Calculated properties

trigonal BiPbTlF6 (space group P3) by r2SCAN meta-GGA -> cell volume per atom 16.1 A^3/atom
Mn5Ir3N (space group P4/mmm) by r2SCAN meta-GGA -> cell volume per atom 12.7 A^3/atom
monoclinic MnCuNaS2 (space group P2/m) by r2SCAN meta-GGA -> cell volume per atom 18.9 A^3/atom
hexagonal CaKAs (space group P63/mmc) by r2SCAN+rVV10 -> cell volume per atom 26.5 A^3/atom
MgFeO2 (space group C2/c) by r2SCAN+U -> cell volume per atom 9.8 A^3/atom
Ni3PtZn4 (space group I4/mmm) by r2SCAN meta-GGA -> cell volume per atom 12.3 A^3/atom
tetragonal MoKF3 (space group I4/mcm) by r2SCAN meta-GGA -> cell volume per atom 18.2 A^3/atom
monoclinic In2ZnS4 (space group C2/c) by GGA-PBE -> cell volume per atom 26.6 A^3/atom [measured: In2ZnS4 (R3m): volume 22.65 Å³/atom (diffraction)]
trigonal NiMg3As2 (space group P-3m1) by r2SCAN meta-GGA -> cell volume per atom 17.6 A^3/atom
monoclinic ScHoO2Cl2 (space group P21/m) by r2SCAN+rVV10 -> cell volume per atom 16.2 A^3/atom
Hf5ZnSb3 (space group P63/mcm) by r2SCAN meta-GGA -> cell volume per atom 20.2 A^3/atom
tetragonal LiBO2 (space group P-4m2) by HSE06 hybrid DFT -> cell volume per atom 7.0 A^3/atom [measured: LiBO2 (P21/c): volume 9.26 Å³/atom (diffraction)]
rhombohedral Al6Rh7 (space group R-3m) by r2SCAN meta-GGA -> cell volume per atom 13.4 A^3/atom
monoclinic NpFeSr2O6 (space group P21/c) by r2SCAN+U -> cell volume per atom 13.8 A^3/atom
cubic InN by r2SCAN+rVV10 -> cell volume per atom 15.5 A^3/atom [measured: InN (P63mc): volume 15.39 Å³/atom (diffraction)]
orthorhombic U2CsSe6 (space group Immm) by r2SCAN meta-GGA -> cell volume per atom 29.9 A^3/atom
monoclinic SnSr4I4 (space group C2/m) by r2SCAN meta-GGA -> cell volume per atom 43.9 A^3/atom
Ag3PO4 (space group P-4b2) by r2SCAN meta-GGA -> cell volume per atom 13.7 A^3/atom [measured: Ag3PO4 (P-43n): volume 13.68 Å³/atom (diffraction)]
trigonal Ta8CdSr3O24 (space group P-31m) by HSE06 hybrid DFT -> cell volume per atom 14.1 A^3/atom
orthorhombic B3C2N3 (space group Imm2) by r2SCANh -> cell volume per atom 9.3 A^3/atom
orthorhombic BeLiH3 (space group Pnma) by r2SCAN meta-GGA -> cell volume per atom 6.2 A^3/atom [measured: volume 6.30 Å³/atom (diffraction)]
Tl3OBr (space group P63/mmc) by r2SCAN+rVV10 -> cell volume per atom 26.5 A^3/atom
tetragonal Bi4Y3O8Cl5 (space group P4mm) by r2SCAN meta-GGA -> cell volume per atom 17.7 A^3/atom
tetragonal InMnAs (space group P4/nmm) by GGA-PBE -> cell volume per atom 22.7 A^3/atom